| crystal | space group | system | theory | remark | volume [Å³/atom] | experiment |
|---|---|---|---|---|---|---|
| Hf3GeO8 | P4/mmm | - | PBE+U | - | 10.7 | - |
| LaNi9Si4 | I4/mcm | - | PBE | - | 12.6 | volume = 12.71 Å³/atom (diffraction) |
| Hg4SSe2Te | Cm | - | PBE | - | 31.3 | - |
| K4GeCS6 | P-62m | - | PET-MAD-S 1.6 (machine-learned potential) | - | 28.1 | - |
| In2GaAlP4 | Cm | - | SevenNet-0 (machine-learned potential) | - | 23.6 | - |
| Sn2LaNbO6 | P4/mmm | - | PBE | - | 16.4 | - |
| Mg2ZnCl6 | C2/m | - | optB88-vdW | - | 21.7 | - |
| AuC6 | P6/mmm | - | r2SCAN+SOC | doubtful: it relaxed to a cell whose proportions differ from the given one's by over 8% | 13.5 | - |
| V2GeO4F2 | Pnma | +1% (100) biaxial strain | PET-OMat-S (machine-learned potential) | - | 12.2 | unstrained V2GeO4F2 (Pnma): volume = 11.33 Å³/atom (diffraction) |
| CsYHgSe3 | Cmcm | +1% (001) biaxial strain | PBEsol | - | 31.0 | unstrained CsYHgSe3 (Cmcm): volume = 30.65 Å³/atom (153 K, diffraction) |
| HfTiO4 | Pmn21 | at 6 GPa | PET-MAD-S 1.6 (machine-learned potential) | - | 11.2 | - |
| NbPdGe | P4/nmm | - | r2SCAN | - | 16.7 | - |